Simulation summary

NbTa4W(110) slab (space group P4/mmm), 6.9 Å film; DFT (PBEsol); density of states within about 0.2 eV of the Fermi level: 1.042 states/eV per atom
ordered Sn0.8Ge0.2Te (space group I4); DFT-LDA (remark: doubtful); hole mass (harmonic mean over directions): 0.089 m_e
SrCa4Au2 (space group P21/m); r2SCAN meta-GGA; energy of formation: -0.5 eV/atom
SrY2O4 (strontium yttrate) (space group Cmcm), sodium-for-strontium substitution, 25% Na; r²SCANh; calculated widest gap near the Fermi level: 4.131 eV; calculated gap between filled and empty levels: 0.000 eV; net spin moment of the cell: 1 μB; largest spin moment on one atom: 0.175 μB; vs lab value: undoped SrY2O4 (Pnma): band gap 6.1 eV (vacuum-ultraviolet reflectance)
MnAu2Sn6 (space group Immm), (001) surface, 21.4 Å film; DFT (PBEsol); density of states within about 0.2 eV of the Fermi level: 0.519 states/eV per atom; spin polarisation near the Fermi level: -25.29 %; largest spin moment on one atom: 2.853 μB
Co6Pd (space group R-3m); DFT (PBEsol); transverse speed of sound in a polycrystal: 3.362 km/s; elastic Debye temperature: 500.3 K
HgSTeZn (space group P3m1), neutral vacancy on the tellurium sublattice (site 3 of 3), 36-atom cell, from the pure elements; PET-OMat-S (machine-learned potential); defect formation energy: 0.7 eV
Hf5MoRu4(110) slab (space group P4/mmm), 4.5 Å film; r²SCAN+D3(BJ)-ATM; density of states within about 0.2 eV of the Fermi level: 0.684 states/eV per atom